First-principles data

When As substituting for C (site 2 of 6) in ZrSiC2 (space group P3m1) (1 in 24) is calculated with GGA-PBEsol (remark: doubtful: the moment doesn't fit the electron count, so bands are partly filled on this k-mesh), the total magnetization of the cell is 0.501 μ_B and the maximum site-projected spin moment is 0.018 μ_B.
We ran DFT-LDA on SnPtSSe$_3$ (space group C2/m) (remark: doubtful: it includes the strain energy of another functional's geometry) and found that its heat of formation is -0.4 eV/atom.
When Co$_3$Ir (space group Imm2) is calculated with MACE-MPA-0 (machine-learned potential), the mixing enthalpy (reference states: Co and Ir, both in space group P63/mmc) is 2.427 meV per atom.
We ran GGA-PBE on HfZr$_3$Ti$_2$N$_6$ (space group Amm2) and found that its N(E) within ~0.4 eV of E$_F$ is 0.375 states/eV per atom.
We ran GGA-PBE on the (010) surface of W4Mo (space group Fmmm) (4.5 Å film) and found that its N(E) within ~0.2 eV of E$_F$ is 1.066 states/eV per atom.
We ran GGA-PBE on a neutral Ga vacancy in zinc-blende GaP (space group F-43m) (32-atom cell) (remark: doubtful: the moment doesn't fit the electron count, so bands are partly filled on this k-mesh) and found that its total magnetization of the cell is 1.888 μ_B and its maximum site-projected spin moment is 0.174 μ_B.
We ran r²SCAN on neutral Zn$_{\mathrm{Cd}}$ in ordered Cd$_{0.5}$Zn$_{0.5}$S (space group P$\bar{4}$m2) (32-atom simulation cell) and found that its calculated largest spacing between adjacent energy levels near the Fermi level is 1.945 eV and its calculated occupied-unoccupied gap is 1.945 eV.
When MnTiO3 (space group R3c) is calculated with r²SCAN (remark: not the ground state), the total magnetic moment per atom is 1.0 Bohr magnetons per atom.
When Ag substituting for Cd in CdInAlO4 (space group R3m) (1 in 4) is calculated with LAK, the total magnetization of the cell is 1 μ_B and the maximum site-projected spin moment is 0.306 μ_B.
We ran GGA-PBE on As$_{\mathrm{P}}$ in Ba$_3$Zn$_3$P$_2$TeO$_{14}$ (space group P321) (1-in-4 replacement) and found that its lattice parameter along the a axis is 8.668 Å, its cell parameter along the c axis is 5.365 Å, its doped-site bond distance d$_{avg}$, averaged over the 4 nearest neighbours is 1.723 Å and its per-atom volume change ΔV/V$_0$ is 1.258 %.
When a (001)-oriented PtPdTe$_4$ surface (space group P2$_1$/c) (d$_{slab}$ = 13.3 Å) is calculated with WC, the work function is 4.7 eV.
When the (11-20) surface of GeS (space group R3m) (15.0 Å film) is calculated with HSEsol (remark: doubtful: the cells may differ in a second way, such as a distortion that only some of them made, so their differences needn't come from the stated change), the calculated minimum vertical band gap is 1.120 eV. In experiments on bulk GeS (Pnma), the smallest direct gap is 1.6 eV (single crystal, room-temperature absorption).
We ran PBEsol+U on a (001)-oriented rutile manganese difluoride surface (d$_{slab}$ = 6.6 Å) (remark: not the ground state) and found that its E$_{vac}$ − E$_{VBM}$ is 5.8 eV.
When neutral V$_{\mathrm{Ge}}$ in GeSb$_2$Te$_4$ (GST124) (space group R$\bar{3}$m) (28-atom simulation cell) is calculated with GGA-PBEsol, the N(E) within ~0.4 eV of E$_F$ is 0.447 states/eV per atom.
We ran r²SCAN on WMo$_2$Si$_6$ (space group C222) and found that its calculated occupied-unoccupied gap is 0.039 eV.
When In$_2$TaVO$_8$ (space group Amm2) is calculated with GGA-PBE, the average distance from Ta to its 4 nearest neighbors is 1.865 Å.